When alpha-quartz SiO2 (P3121) is calculated with DFT-PBEsol, the lowest Γ-point phonon frequency excluding acoustic modes (imaginary reported as negative) is 121.5 1/cm, the average high-frequency dielectric constant is 2.481, the long-wavelength refractive index n∞ averaged over polarisation directions is 1.575 and the optical birefringence (extraordinary minus ordinary) is 0.010. In the lab, it shows an electronic permittivity of 2.4 (α-quartz), a refractive index of 1.55 (quartz, rounded) and a size of the birefringence of 0.009 (quartz, amethyst quartz).

We ran DFT-HSE06 on Zr4TiN5 (R-3m) (remark: doubtful: it includes the strain energy of another functional's geometry) and found that its formation enthalpy is -1.86 eV/atom.

We ran DFT-HSE06 on Lu2Si2O7 (C2/m) (+1.12% shear strain between [001] and [010]) and found that its mean NN distance is 1.731 Å, its minimum first-shell distance around Si is 1.623 Å and its maximum first-shell Si–neighbour separation r_max is 1.632 Å.

We ran SevenNet-0 (machine-learned potential) on orthorhombic Co-Ru-Ag-Cu compound CoRuAgCu (Pmm2, orthorhombic) (remark: without LO-TO splitting) and found that its highest Γ-point phonon frequency is 217 1/cm.

When tetragonal silver aluminum selenide (AgAlSe2) (P-4m2, tetragonal) ((001) biaxial strain, ε = -3%) is calculated with DFT-r2SCAN, the median of the energy distribution of optical transitions is 5.973 eV, the strain-induced change in total energy is 9.969 meV per atom and the avg. in-plane stress (+ = tension) is -2.216 GPa.

We ran DFT-r2SCAN on Sr4AgAu2Bi (R-3m) and found that its atomic volume is 31.2 Å³/atom.

We ran N12-SX on triclinic C10H8Br2Cl2Bi2Pt (P-1, triclinic) and found that its calculated direct band gap is 0.811 eV.

We ran DFT-HSE06 on rhombohedral CaSnC2O6 (R-3, rhombohedral) ((0001) biaxial strain, ε = +3%) and found that its calculated E_gap is 4.97 eV.

We ran DFT-PBEsol on TaMo (Fd-3m) and found that its DOS near EF (about ±0.2 eV) is 0.692 states/eV per atom, its GH is 72.86 GPa, its Hill Young's modulus EH is 198.8 GPa, its C11 is 380.4 GPa, its C12 is 176.1 GPa and its C44 is 57.96 GPa.

When 3R-MoSe2 (R3m, rhombohedral) (+2% [0001] uniaxial strain, lateral dimensions fixed) is calculated with HSE12, the calculated E_gap is 1.77 eV. Measurements on MoSe2 (R3m) find an optical gap of 1.54 eV (nanostructure, 1 layer, photoluminescence).

When rhombohedral indium lithium strontium phosphide (In2Li2SrP2) (R-3m, rhombohedral) is calculated with rSCAN (remark: doubtful: it includes the strain energy of another functional's geometry), the formation enthalpy is -0.60 eV/atom.

When trigonal potassium zinc cobalt hydride (KZnCoH6) (P312, trigonal) is calculated with DFT-PBEsol, the C13 is 17.16 GPa, the C33 is 51.64 GPa, the C44 is 10.28 GPa, the isotropic Poisson ratio (VRH) is 0.301, the vL (polycrystal) is 4.691 km s⁻¹ and the aggregate shear-wave velocity VS is 2.502 km s⁻¹.